Benchmark for C23H16 (P21)

Volume
- calculated, r²SCAN+rVV10: 9.23 Å³/atom
- expt.: 9.70 Å³/atom (100 K, diffraction)